Task: estimate the DFT (LDA) result for the (10-10) surface of Y2RuIn3 (P63/mmc) (10.0 Å film).
Answer: work function 3.63 eV

Q: What does DFT (LDA) give for a (001) film of ScGe (about 10 Å thick, with Lu for the outermost Sc)?
A: The work function is 3.08 eV.

Task: estimate the DFT-PBEsol result for the (100) ThCr2Si2-type RbCo2Se2 surface (7.6 Å film).
Answer: work function 3.36 eV

Q: What does HSE03 give for the (10-10) Sr6RhSb2 surface (No. 189) (7.5 Å film)?
A: The work function is 2.54 eV.

Q: What does DFT-PBEsol give for the (100) HfNbSn surface (No. 139) (4.0 Å film)?
A: The work function is 4.18 eV.

Task: estimate the DFT-r2SCAN result for a (100) film of V2MnPd8 (about 13 Å thick (on the ordered crystal's own axes), with Ag for the outermost Pd) (remark: doubtful).
Answer: work function 3.85 eV

Task: estimate the DFT-r2SCAN result for the (001) A15 Fe surface (11.6 Å film).
Answer: work function 3.76 eV
When Fe (Im-3m) is measured, the work function is 4.67 eV ((001) face).

Q: What does r2SCAN+SOC give for the (110) TiV2Ir surface (No. 40) (9.8 Å film)?
A: The work function is 4.05 eV.

Q: What does r2SCAN+D3(BJ)-ATM give for the (11-20) Y2CuAl3 surface (No. 156) (8.9 Å film)?
A: The work function is 3.90 eV.

Task: estimate the DFT-PBEsol result for a thin (100)-oriented layer of Pd5Ni7 (about 12 Å thick ({10-12} on the underlying hexagonal axes)).
Answer: work function 5.08 eV

Task: estimate the DFT-r2SCAN result for the (100) HfCoGe surface (No. 62) (12.8 Å film).
Answer: work function 4.79 eV

Task: estimate the TM result for the (100) LaZrSi surface (No. 129) (4.3 Å film).
Answer: work function 2.90 eV